{"formula": "Hg₄Se₃S", "sg": "Cc", "xc": "DFT (LDA)", "median energy of the optical transitions [eV]": 3.572}
{"formula": "K₂TaNbO₆", "sg": "Cm", "case": "ε = +2% along [001], all other strain components zero", "xc": "hybrid DFT (HSE06)", "calculated band gap [eV]": 3.47, "measured": "unstrained KTa0.5Nb0.5O3 (alloy): band gap 3.6 eV"}
{"formula": "Li7Ag2", "sg": "P-31m", "xc": "DFT (PBEsol)", "density of states within about 0.2 eV of the Fermi level [states/eV per atom]": 0.368}
{"formula": "InGa₅B₂As₈", "sg": "R3m", "xc": "PET-OMat-S (machine-learned potential)", "volume [Å³ per atom]": 21.9}
{"formula": "Zn₂InAs₂", "sg": "I4/mmm", "xc": "PET-OMAD-S (machine-learned potential)", "volume [Å³ per atom]": 19.9}
{"formula": "Ca2TiBiSe6", "sg": "R-3", "xc": "DFT (r2SCAN)", "energy of formation [eV per atom]": -1.22}
{"formula": "hexagonal La₂O₃", "case": "[112̄0], [11̄00] shear strain component = +1.8%", "xc": "PET-MAD-S 1.6 (machine-learned potential)", "energy relative to the unstrained cell [meV/atom]": 0.582, "shear stress [GPa]": 0.628}
{"formula": "C₆H₁₁NO₅", "sg": "P1", "xc": "HSE06+D3", "calculated smallest direct gap [eV]": 6.726}
{"formula": "WMoGeSi₃", "sg": "P4mm", "case": "(001) plane strained biaxially by +1.5%", "xc": "PET-MAD-S 1.6 (machine-learned potential)", "energy relative to the unstrained cell [meV/atom]": 7.987, "mean in-plane stress, positive in tension [GPa]": 6.148}
{"formula": "Hg₄MnSe₄Te", "sg": "I4̄", "xc": "PET-OMat-S (machine-learned potential)", "energy of formation [eV per atom]": -0.23}
{"formula": "VSn₃S₆Se₂", "sg": "C2", "xc": "DFT (PBEsol)", "volume [Å³ per atom]": 23.0}
{"formula": "cubic perovskite BaTiO₃", "case": "(001) plane strained biaxially by -1.6%", "xc": "PET-MAD-S 1.6 (machine-learned potential)", "volume [Å³ per atom]": 12.5, "measured": "unstrained BaTiO3 (Pm-3m): volume 12.86 Å³/atom (diffraction)"}
{"formula": "TaNbO₄", "sg": "Pmn2₁", "case": "at 10 gigapascals", "xc": "DFT (LDA)", "calculated band gap [eV]": 0.00}
{"formula": "Rb2NbVS4", "sg": "P-6m2", "xc": "SevenNet-0 (machine-learned potential)", "shear modulus (Hill average) [GPa]": 34.08, "Young's modulus (Hill average) [GPa]": 86.07, "elastic constant C11 [GPa]": 99.99, "elastic constant C12 [GPa]": 39.97, "elastic constant C13 [GPa]": 28.41, "elastic constant C33 [GPa]": 156.9}
{"formula": "LaScO", "sg": "P4/nmm", "xc": "DFT (LDA)", "remark": "doubtful: it includes the strain energy of another functional's geometry", "energy of formation [eV per atom]": -1.84}
{"formula": "C₂₆H₁₀N₄S₄", "sg": "P1̄", "xc": "rVV10", "calculated smallest direct gap [eV]": 0.441}
{"formula": "C₄H₈N₁₀O₈", "sg": "P1̄", "case": "at 3 gigapascals", "xc": "r2SCAN+rVV10", "hole mass (harmonic mean over directions) [m_e]": 3.667}
{"formula": "C₈H₇Cl₄N₂O₂", "sg": "P2₁/m", "case": "at 3 gigapascals", "xc": "rVV10", "density of states within about 0.4 eV of the Fermi level [states/eV per atom]": 0.044}
{"formula": "Fe₃Co₄Pt₃", "sg": "P3m1", "xc": "HSEsol", "calculated band gap [eV]": 0.00}
{"formula": "Mg₅Zr₃", "sg": "I4/mmm", "case": "(001) plane strained biaxially by -1.5%", "xc": "MS-PBEl", "density of states within about 0.2 eV of the Fermi level [states/eV per atom]": 0.984, "energy relative to the unstrained cell [meV/atom]": 1.810, "mean in-plane stress, positive in tension [GPa]": -0.852}
{"formula": "ZrVCu2Sn4", "sg": "P4mm", "xc": "hybrid DFT (HSE06)", "density of states within about 0.2 eV of the Fermi level [states/eV per atom]": 0.250}
{"formula": "tetragonal WO₃", "sg": "P4/ncc", "xc": "B3LYP", "remark": "doubtful: the cell's symmetry or starting geometry may have kept it from a lower structure", "calculated smallest direct gap [eV]": 2.097, "measured": "WO3 (P21/c): smallest direct gap 3.5 eV (direct optical gap, photoelectrochemical)"}
{"formula": "Cr₆InP", "sg": "Pm3̄", "case": "using the Cr₆AlP cell parameters", "xc": "AM05", "density of states within about 0.2 eV of the Fermi level [states/eV per atom]": 0.706}
{"formula": "Zn₂SSe", "sg": "Cm", "case": "ε = +1% along [100], all other strain components zero", "xc": "HSE06@PBE", "calculated smallest direct gap [eV]": 2.639}
{"formula": "Mg₂Co₂Sn", "sg": "P4/mbm", "xc": "PBEsol+SOC", "density of states within about 0.2 eV of the Fermi level [states/eV per atom]": 0.682, "largest spin moment on one atom [μB]": 0.480, "largest orbital moment on one atom, in size [μB]": 0.015}
{"formula": "PdZrF₆", "sg": "R3̄", "case": "at 4.5 gigapascals", "xc": "DFT (r2SCAN)", "lattice constant a [Å]": 4.952, "lattice constant c [Å]": 14.79, "density [g/cm³]": 4.942, "mean distance to the nearest neighbour [Å]": 2.027, "shortest distance from Zr to its first shell of neighbours [Å]": 2.012, "longest distance from Zr to its first shell of neighbours [Å]": 2.012}
{"formula": "C6H11I3N2O", "sg": "P21/c", "case": "at 2 GPa", "xc": "DFT (r2SCAN)", "calculated smallest direct gap [eV]": 2.294}
{"formula": "CdIn₇", "sg": "Fm3̄m", "xc": "SevenNet-l3i5 (machine-learned potential)", "lowest optical phonon at the zone centre (negative if imaginary) [cm⁻¹]": -30.66}
{"formula": "Co₈Rh₃", "sg": "C2/m", "xc": "SevenNet-0 (machine-learned potential)", "shear modulus (Hill average) [GPa]": 58.82, "Young's modulus (Hill average) [GPa]": 161.0, "Poisson's ratio (Hill average)": 0.369, "longitudinal speed of sound in a polycrystal [km/s]": 5.311, "transverse speed of sound in a polycrystal [km/s]": 2.421, "elastic Debye temperature [K]": 357.5}
{"formula": "Zn₂Cd₂SSe₃", "sg": "P4̄2₁m", "xc": "DFT (LDA)", "calculated band gap [eV]": 0.82}
{"formula": "Tl₂VSCl₅", "sg": "I4mm", "case": "using the Tl₂TaSCl₅ cell parameters", "xc": "LAK", "calculated smallest direct gap [eV]": 1.277}
{"formula": "SbNiCl₆", "sg": "R3̄", "case": "at 3 gigapascals", "xc": "SOGGA", "net moment [μB per atom]": 0.15}